{"formula": "PtAl3", "sg": "Pnma", "case": "(110) surface, 7.6 Å film", "xc": "HSE12s", "calculated band-gap energy [eV]": 0.0}
{"formula": "Mo2C", "sg": "R-3m", "case": "(11-20) facet, 10.4 Å thick", "xc": "r²SCAN+SOC", "calculated band-gap energy [eV]": 0.0, "experimental value": "bulk MoC0.5 (alloy, β, hexagonal, P63/mmc): band gap 0 eV (a metal, no gap)"}
{"formula": "NiSn6Bi", "sg": "C2/m", "xc": "HSE06", "calculated band-gap energy [eV]": 0.0}
{"formula": "WReSeS3", "case": "2D sheet", "xc": "PBEsol", "calculated band-gap energy [eV]": 0.0}
{"formula": "ErNi3Si2", "sg": "P6/mmm", "xc": "PBEsol", "calculated band-gap energy [eV]": 0.0}
{"formula": "VAlO3", "sg": "P2_1/m", "case": "(110) facet, 10.4 Å thick", "xc": "HSE06", "remark": "not the ground state", "calculated band-gap energy [eV]": 3.0}
{"formula": "LaPd8In2", "sg": "P-1", "case": "(010) surface, 6.2 Å film", "xc": "AM05", "calculated band-gap energy [eV]": 0.0}
{"formula": "Tl2ReCl2Br4", "sg": "C2/m", "case": "(001) facet, 11.8 Å thick", "xc": "SCAN+rVV10", "remark": "not the ground state", "calculated band-gap energy [eV]": 1.5}
{"formula": "W2Cr", "case": "(101)-oriented film, thickness ≈ 12 Å, indexed as {310} in the underlying cubic cell, Mo substituted for the outermost W", "xc": "rMS-RPBEl", "calculated band-gap energy [eV]": 0.0}
{"formula": "Ni5Sn", "sg": "Cmmm", "case": "(100) facet, 7.3 Å thick", "xc": "HSE06", "calculated band-gap energy [eV]": 0.0}
{"formula": "1T-TaTe2", "sg": "P-3m1", "case": "2D sheet, layer count 4", "xc": "rVV10", "calculated band-gap energy [eV]": 0.0, "experimental value": "bulk TaTe2 (C2/m): band gap 0 eV (metallic, no gap)"}
{"formula": "TiVZn4", "sg": "P4/mmm", "case": "(110) surface, 5.8 Å film", "xc": "HSE06", "calculated band-gap energy [eV]": 0.0}
{"formula": "KCuTe", "sg": "P-6m2", "case": "(11-20) facet, 15.4 Å thick", "xc": "HSE06", "calculated band-gap energy [eV]": 1.9}
{"formula": "MgMnSi", "sg": "P4/nmm", "case": "(100) surface, 9.5 Å film", "xc": "PBEsol", "calculated band-gap energy [eV]": 0.0}
{"formula": "β-Na2ThF6", "case": "(10-10) facet, 5.2 Å thick", "xc": "HSE06", "calculated band-gap energy [eV]": 8.1}
{"formula": "Ca2BN2F", "sg": "Pnma", "xc": "HSE06", "calculated band-gap energy [eV]": 4.1}
{"formula": "HfTiGe4", "sg": "Amm2", "case": "(010) facet, 3.7 Å thick", "xc": "r2SCAN", "calculated band-gap energy [eV]": 0.0}
{"formula": "Zr4AgZn", "sg": "P4/mmm", "case": "(101) surface, 9.4 Å film", "xc": "HSE06", "calculated band-gap energy [eV]": 0.0}
{"formula": "Ti2PtNi2", "case": "(100)-oriented film, ~10 Å thick, indexed on the ordered crystal's axes, outermost Ni replaced by Co", "xc": "HSE06", "calculated band-gap energy [eV]": 0.0}
{"formula": "Ti2Pt3Zn2", "sg": "R-3m", "xc": "HSE06", "calculated band-gap energy [eV]": 0.0}
{"formula": "CBiO3", "sg": "R-3m", "case": "sheet, 2 layers", "xc": "HSE06+D3", "calculated band-gap energy [eV]": 3.1}
{"formula": "Ba2SrZn3O6", "sg": "C2", "xc": "HSE06", "calculated band-gap energy [eV]": 3.9}
{"formula": "TlHCl2", "sg": "P2_1/m", "case": "2D sheet, layer count 3", "xc": "PBEsol", "calculated band-gap energy [eV]": 3.2}
{"formula": "Y2Cu2O2SeS", "sg": "Imma", "xc": "HSE06", "calculated band-gap energy [eV]": 2.5}
{"formula": "Ti4CrGe3", "sg": "I4/mcm", "case": "(101) surface, 4.4 Å film", "xc": "HSE06", "calculated band-gap energy [eV]": 0.0}
{"formula": "CdHgSeTe", "sg": "Pmc2_1", "xc": "r2SCAN", "calculated band-gap energy [eV]": 0.3}
{"formula": "K2IrBr6", "sg": "C2/m", "case": "(001) facet, 11.9 Å thick", "xc": "LDA", "calculated band-gap energy [eV]": 0.0}
{"formula": "Mg4IrPtIn2", "sg": "P-6m2", "case": "(11-20) facet, 6.9 Å thick", "xc": "HSE06", "calculated band-gap energy [eV]": 0.0}
{"formula": "Ag4CuAl3", "sg": "P2/m", "case": "(110) facet, 12.3 Å thick", "xc": "HSE06", "calculated band-gap energy [eV]": 0.0}
{"formula": "Ga2GeS", "sg": "I-42d", "case": "(110) facet, 11.9 Å thick", "xc": "HSE06", "calculated band-gap energy [eV]": 1.5}
{"formula": "ScInAl", "sg": "P-6m2", "case": "(11-20) facet, 11.6 Å thick", "xc": "N12", "calculated band-gap energy [eV]": 0.0}
{"formula": "La2PtAs2", "sg": "P63/mmc", "case": "(10-10) surface, 7.5 Å film", "xc": "HSE06", "calculated band-gap energy [eV]": 0.0}